{"formula": "Janus SnSSe", "sg": "P3m1", "case": "P substituting for S, 1 in 9", "xc": "RPBE+D3", "remark": "doubtful: it includes the strain energy of another functional's geometry", "substitution energy [eV]": 1.88}
{"formula": "Al1 Cu1 Ni2", "sg": "Pmm2", "xc": "PBEsol", "formation energy [eV per atom]": -0.27, "observed": "Al1 Cu1 Ni2 (alloy, Pm-3m): formation enthalpy = -155.6 kJ/mol, or -0.4032 eV/atom (high-temperature direct reaction calorimetry)"}
{"formula": "HfZrC2", "sg": "P4/mmm", "xc": "r²SCAN+SOC", "density of states within about 0.2 eV of the Fermi level [states/eV per atom]": 0.119}
{"formula": "Cl1 N1 Zn2", "sg": "R3m", "xc": "PBE+D3(BJ)", "lowest optical phonon at the zone centre (negative if imaginary) [cm⁻¹]": 69.52}
{"formula": "Al8 Nb3", "sg": "C2/m", "case": "(110) surface, slab thickness = 3.5 Å", "xc": "PET-OMat-S (machine-learned potential)", "surface energy [J/m²]": 1.88}
{"formula": "As1 Ca3 Hg3 P2", "sg": "P-62m", "xc": "PET-MAD-S 1.6 (machine-learned potential)", "formation energy [eV per atom]": -0.66}
{"formula": "CdHgSeTe", "sg": "R3m", "case": "(11-20) surface, 9.1 Å film", "xc": "PBE", "surface energy [J/m²]": 0.15}
{"formula": "Al6 As4 P1 Sb1", "sg": "P3m1", "case": "sulfur replacing arsenic (SAs) (site 3 of 4), 1 of 16 replaced", "xc": "PBE", "lattice constant a [Å]": 4.084, "lattice constant c [Å]": 19.93, "mean distance from the doped site to its 4 nearest neighbours [Å]": 2.495, "change in volume per atom [%]": -0.471}
{"formula": "CuPt-ordered InGaSb2", "sg": "R3m", "case": "(11-20) surface, 9.1 Å film", "xc": "HSE06", "electron affinity [eV]": 3.74}
{"formula": "monoclinic GaTe", "sg": "C2/m", "xc": "r²SCAN+D3(BJ)", "mean spacing of the layers [Å]": 7.556}
{"formula": "ZrPCl", "sg": "P3m1", "case": "neutral Zr interstitial, under +0.8% of biaxial strain in the (0001) plane, 27-atom cell", "xc": "PBE+D3(BJ)", "remark": "doubtful", "net spin moment of the cell [μB]": 0.220, "largest spin moment on one atom [μB]": 0.020}
{"formula": "trigonal Se", "sg": "P3121", "case": "substitutional iodine dopant (ISe), 1 of 27 replaced", "xc": "r²SCAN+D3(BJ)", "lattice constant a [Å]": 4.309, "lattice constant c [Å]": 5.136, "mean distance from the doped site to its 2 nearest neighbours [Å]": 2.756, "change in volume per atom [%]": 2.165}